First-principles data

orthorhombic Ag2 F5 In1 (Cmcm)
functional: r2SCAN meta-GGA
volume: 17.3 Å³ per atom

tetragonal C1 La1 Si2 W2 (P4/mmm)
functional: vdW-DF2
volume: 17.5 Å³ per atom

cubic ordered SrHf0.5Ti0.5O3 (Fm-3m), at 10 GPa
functional: MACE-MPA-0 (machine-learned potential)
volume: 12.5 Å³ per atom

triclinic F2 Fe1 O8 Sb2 V1 (P-1)
functional: PET-OMat-S (machine-learned potential)
volume: 13.5 Å³ per atom

tetragonal Cr1 Cu1 Pd6 (P4/mmm)
functional: MACE-MPA-0 (machine-learned potential)
remark: not the ground state
volume: 14.9 Å³ per atom

orthorhombic Ca1 Pb2 Te3 (Immm)
functional: DFT-LDA
volume: 32.3 Å³ per atom

Ca2PtO4 (Cmmm)
functional: MACE-MPA-0 (machine-learned potential)
volume: 14.6 Å³ per atom

cubic lanthanum cobalt oxide
functional: PET-OMat-S (machine-learned potential)
volume: 11.3 Å³ per atom
lab value: volume 11.15 Å³/atom (diffraction)

tetragonal Al7 Ni3 Pt2 Rh2 (P4/mmm)
functional: HSE06 hybrid DFT
volume: 12.9 Å³ per atom

cubic BTO (Pm-3m)
functional: MACE-MPA-0 (machine-learned potential)
volume: 13.1 Å³ per atom
lab value: volume 12.86 Å³/atom (diffraction)

monoclinic ordered Hf0.25Ti0.75O2 (Cm), +2% (001) biaxial strain
functional: r2SCAN meta-GGA
volume: 12.3 Å³ per atom

hexagonal Al1 Ba1 Ge1 (P-6m2)
functional: rev-vdW-DF2
volume: 28.6 Å³ per atom

cubic Al2 La6 N1 O1 (Fm-3m), -3% (110) biaxial strain
functional: r2SCAN meta-GGA
volume: 24.9 Å³ per atom

Sn2Ge3STe4 (C2/m)
functional: r2SCAN meta-GGA
volume: 27.5 Å³ per atom

orthorhombic S8 Ta1 W3 (Imm2), at 3 GPa
functional: r²SCAN+D3(BJ)
volume: 17.3 Å³ per atom

ThSi2-type YSi2 (I41/amd), +0.5% biaxial strain in the (110) plane
functional: r2SCAN meta-GGA
volume: 19.3 Å³ per atom
lab value: unstrained YSi2 (P6/mmm): volume 17.71 Å³/atom (diffraction)